tetragonal Cl6IP [P-42_1m] by rev-vdW-DF2 (remark: doubtful) => hole effective mass (harmonic mean over directions) 6.329 m0
monoclinic elemental sulfur [C2/c], +1.5% equibiaxial strain in (100) by r²SCAN+D3(BJ) => computed min. direct gap 2.421 eV
tetragonal Mn-Co-Ga compound MnCo5Ga2 [I4/mmm] by DFT (LDA) => magnetic moment 1.08 μB/atom
orthorhombic Mg-Zn compound Mg5Zn [Amm2], +3% equibiaxial strain in (100) by HISS => volume per atom 22.3 A^3/atom
trigonal BGaNSb [P3m1] by rev-vdW-DF2 => ΔEf 0.14 eV/atom
monoclinic Pb3SSe2 [C2/m], Immm ordered phase by DFT (r2SCAN) => volume per atom 28.5 A^3/atom
monoclinic Cl2O2Pb2Zn [C2/m] by rev-vdW-DF2 => volume per atom 20.2 A^3/atom
monoclinic TiW2NiSi4 (titanium tungsten nickel silicide) [Pm], under uniaxial strain of +2.4% in the [010] direction, other dimensions fixed by DFT (r2SCAN) => mean nearest-neighbour distance 2.408 Å, minimum first-shell coordination distance d_min of Ti 2.547 Å, maximum first-shell Ti–neighbour separation r_max 2.748 Å
orthorhombic Li2SSe2Si [Cmc2_1] by MACE-MPA-0 (machine-learned potential) => bulk modulus B 27 GPa
In3Al4P4As3 [R3m], at 1.5 GPa by DFT (PBEsol) => CBM effective mass 0.35 m0
Li4OBr2 [I4/mmm], +1% biaxial strain in the (110) plane by DFT (r2SCAN) => CBM effective mass 0.45 m0
cubic hydrogen bromide [Fm-3m] by r²SCAN+D3(BJ) => volume per atom 14.2 A^3/atom; vs experimental value: HBr (Cmc21): volume 23.36 Å³/atom (diffraction)
SrCo3V4O12 [Im-3] by DFT (PBEsol) (remark: doubtful) => volume per atom 9.5 A^3/atom
rhombohedral ordered CuIn0.5Ga0.5O2 [R-3m] by hybrid DFT (HSE06) => computed min. direct gap 2.928 eV, shear modulus (VRH average) 46.02 GPa, Hill-averaged Young's modulus 125.2 GPa, second-order elastic constant C11 200.9 GPa, second-order elastic constant C12 93.04 GPa, second-order elastic constant C13 103.4 GPa
orthorhombic Ru-Pd-Al-Sn compound Ru3Pd3Al5Sn [Cmm2], +1% equibiaxial strain in (001) by PBEsol+DMFT => largest lasting magnetic moment of any d shell in the paramagnetic regime 0.038 μ_B, maximum equal-time d-shell moment 1.374 μ_B, quasiparticle mass enhancement factor m*/mb 1.052
orthorhombic carbon ditelluride [Pbcn] by r²SCAN+D3(BJ) => computed electronic band gap 0.99 eV
orthorhombic Ti-Cu compound Ti2Cu3 [Cmcm], applied [001]–[100] shear of +1.5% by DFT (PBEsol) => magnetic moment 0.19 μB/atom
tetragonal Hf-Ru-Rh compound Hf3RuRh2 [P4/mmm] by DFT (r2SCAN) => volume per atom 17.2 A^3/atom
Eu3ScPt4 [P4/mmm] by DFT (PBEsol) => lattice parameter a 3.410 Å, cell length c 14.15 Å, density 12.93 g/cc, mean nearest-neighbour distance 2.942 Å
tetragonal Ru-Co-Au compound Ru4CoAu4 [I4/mmm] by PBEsol+SOC => D(E) averaged from about 0.2 eV below to about 0.2 eV above EF 1.224 states/eV per atom, highest spin moment of any atom 1.880 μ_B, largest absolute orbital contribution to an atom's magnetic moment 0.112 μ_B
Ni4GaSn2Sb [I4/mmm] by DFT (PBEsol) => lowest optical-branch frequency at the BZ center (negative for an imaginary mode) -131.4 cm-1
orthorhombic Fe-Ni-Pd compound Fe2Ni5Pd5 [Pmm2], Pmm2 ordered phase, 67% dissimilar pairs by DFT (PBEsol) => magnetic moment 0.93 μB/atom
tetragonal Na5O4PTe [P4/nmm] by hybrid DFT (HSE06) => computed electronic band gap 3.65 eV
monoclinic ordered Na2Al0.5Ga0.5F5 [C2/m] by HSE06+BSE => ground-state direct-exciton binding energy 2.260 eV, lowest bright exciton energy 6.431 eV, strong-absorption onset (α = 10 μm⁻¹) 6.315 eV, reflectance at 589 nm 2.982 %, 589 nm refractive index 1.417
Mo3Pt4Co [Cmm2], on the lattice of Mo3Ru4Co by DFT (r2SCAN) => D(E) averaged from about 0.2 eV below to about 0.2 eV above EF 0.839 states/eV per atom, shear modulus (VRH average) 120.4 GPa, Hill-averaged Young's modulus 324.5 GPa, VRH Poisson's ratio 0.347, longitudinal wave velocity of the polycrystalline aggregate 5.545 km/s, polycrystalline transverse sound velocity 2.681 km/s
Ti2TaSn [P42/mmc], -2% biaxial strain in the (001) plane by DFT (r2SCAN) => out-of-plane strain normal to (001) 1.431 %
orthorhombic Fe-Co-Pt compound Fe3Co3Pt2 [Pmm2] by hybrid DFT (HSE06) => magnetic moment 1.99 μB/atom
orthorhombic W-Mo-Au-Al compound WMoAuAl5 [Pmm2] by DFT (r2SCAN) => Debye characteristic temperature from elastic data 462.1 K
cubic lanthanum hexaboride [Pm-3m] by DFT (LDA) => D(E) averaged from about 0.2 eV below to about 0.2 eV above EF 0.125 states/eV per atom
Ti2MnPt2CuMg2 [P-4m2] by DFT (r2SCAN) => ΔEf -0.49 eV/atom
cubic Co-In compound CoIn [Pm-3m] by MS2 => D(E) averaged from about 0.2 eV below to about 0.2 eV above EF 0.641 states/eV per atom, average vF 5.035 10⁵ m/s, spin polarisation near the Fermi level -35.52 %, highest spin moment of any atom 0.958 μ_B
BaAgSeF [P4/nmm] by SevenNet-0 (machine-learned potential) => shear modulus (VRH average) 16.52 GPa, Hill-averaged Young's modulus 44.23 GPa, second-order elastic constant C11 78.64 GPa, second-order elastic constant C12 34.16 GPa, second-order elastic constant C13 37.39 GPa, second-order elastic constant C33 48.24 GPa